Computed values

AgZn2AlS2O2 in Fmm2 by SevenNet-l3i5+D3(BJ) (machine-learned potential) -> V/N 15.9 Å³/atom
Co1 Mo1 Ta2 in P4/mmm by r²SCAN -> V/N 15.4 Å³/atom
Al1 I3 Na2 in Immm by r²SCAN -> V/N 35.0 Å³/atom
Au3 Ni1 in I4/mmm by WC -> V/N 15.7 Å³/atom
Ca2MgAsSb in Cmc21 by GGA-PBEsol -> V/N 27.1 Å³/atom
Hf1 Se6 Ti2 in P-31m by DFT-LDA -> V/N 20.9 Å³/atom
Cl1 K2 O1 Rb1 in P4/mbm by GGA-PBEsol -> V/N 27.4 Å³/atom
KBr3 (potassium tribromide) in R-3m by PET-OMAD-S (machine-learned potential) -> V/N 45.6 Å³/atom
Mg1 Ta2 Ti1 in P4/mmm by LAK -> V/N 19.1 Å³/atom
Se3 Te1 W2 in P3m1, ε_biax = +1.5% in the (0001) plane by r²SCAN+rVV10 -> V/N 22.3 Å³/atom
C2 Nb2 Si1 W1 in P63/mmc by HSE -> V/N 12.5 Å³/atom
CrIr3 in Pm-3m by MACE-MPA-0 (machine-learned potential) -> V/N 14.0 Å³/atom
As2 B1 Ga2 Sb1 in Imm2 by GGA-PBEsol -> V/N 20.9 Å³/atom
Ag1 Au1 Ta2 Zr2 in P4mm by r²SCAN -> V/N 19.2 Å³/atom
zinc-blende ZnS in F-43m, +2% uniaxial strain along [001] by r²SCAN -> V/N 19.7 Å³/atom [expt.: unstrained ZnS (F-43m): volume = 19.84 Å³/atom (diffraction)]
Ge1 Hf1 Li1 Rh1 in F-43m by PET-OMAD-S (machine-learned potential) -> V/N 14.7 Å³/atom